Simulation summary

Formula; Symmetry; Case; experimental value; Theory; Remark; Result
WSTe; R3m, No. 160; +2.25% shear strain between [0001] and [1-100]; -; PBE+D3(BJ); -; lowest optical phonon at the zone centre (negative if imaginary) 152.1 cm⁻¹
BiSn; Fm-3m, No. 225; -; -; revTPSS; -; calculated band gap 0.00 eV
Cd2SnZnO4; Pmm2, No. 25; -; -; PBE+D3(BJ); -; mean electron mass 0.70 m_e
Pb2BiTaO6; I4/m, No. 87; -; -; DFT (PBE); doubtful: it includes the strain energy of another functional's geometry; energy of formation -1.72 eV/atom
Sn3Se2Te; Immm, No. 71; -; -; PET-OMAD-S (machine-learned potential); -; lowest optical phonon at the zone centre (negative if imaginary) -37.23 cm⁻¹
Ti3C2Si MAX phase; -; -; volume = 12.06 Å³/atom (diffraction); DFT (PBEsol); -; volume 11.7 Å³/atom
AlBNAs; Pmm2, No. 25; -; -; revPBE; -; calculated band gap 0.00 eV
MgZnO2; Pmn21, No. 31; -; -; DFT-LDA; -; energy of formation -2.17 eV/atom
PtCu2; P-3m1; -; -; LAK; doubtful: it includes the strain energy of another functional's geometry; energy of formation -0.10 eV/atom
Ga5PAs4; R3m, No. 160; -; -; PET-OMat-S (machine-learned potential); -; energy of formation -0.34 eV/atom
Ti2CN; P4/mmm, No. 123; +1.5% biaxial strain in the (100) plane; -; DFT (PBE); -; "density of states within about 0.2 eV of the Fermi level 0.330 states/eV per atom; mean Fermi velocity 5.791 10⁵ m/s; energy relative to the unstrained cell 7.502 meV/atom; mean in-plane stress, positive in tension 8.180 GPa"
Mn3Co3Ni2N2; P4mm, No. 99; -; -; PET-OMat-S (machine-learned potential); -; lowest optical phonon at the zone centre (negative if imaginary) 98.28 cm⁻¹
Ru2Ni; Cmme; on the lattice of Fe2Ni; -; DFT (PBEsol); -; density of states within about 0.2 eV of the Fermi level 1.600 states/eV per atom
AgInW2O8; P2/c, No. 13; -2.4% biaxial strain in the (001) plane; -; DFT (r2SCAN); -; "longest distance from W to its first shell of neighbours 2.188 Å; strain normal to the (001) plane 1.959 %"
TaWS3Se; P3m1, No. 156; -; -; DFT-LDA; doubtful: it includes the strain energy of another functional's geometry; energy of formation -1.06 eV/atom
KLaTi2O6; P4/mmm, No. 123; +2.4% biaxial strain in the (001) plane, other dimensions held; -; hybrid DFT (HSE06); -; calculated band gap 3.15 eV
Na5Cl3I2; C2/m, No. 12; -1% biaxial strain in the (001) plane; -; HSE06@PBE; -; calculated band gap 4.36 eV
bridgmanite (MgSiO3); -; -; -; rigid-ion Morse (force field); -; energy relative to the C2/m structure -96.79 meV/atom
Cd2NiTa2O8; C2/c, No. 15; -; -; DFT (r2SCAN); -; calculated gap between filled and empty bands at the mesh's k-points, which can be wider than the band gap (0 if under 0.1 eV) 2.65 eV
AlInGa2P3As; Imm2, No. 44; -; -; DFT (PBEsol); -; volume 22.1 Å³/atom
CoO; Cmc21; -; -; DFT (PBEsol); doubtful; density of states within about 0.4 eV of the Fermi level 0.843 states/eV per atom
SnSeS; -; nanosheet, +1.5% biaxial strain in its plane; -; r²SCAN+D3(BJ)-ATM; -; calculated smallest direct gap 1.401 eV
NaScHf2O6; I-42m, No. 121; -; -; SevenNet-l3i5 (machine-learned potential); -; energy of formation -3.13 eV/atom
MoCoNiSi6; Imm2, No. 44; -; -; DFT (PBE); -; density of states within about 0.2 eV of the Fermi level 0.276 states/eV per atom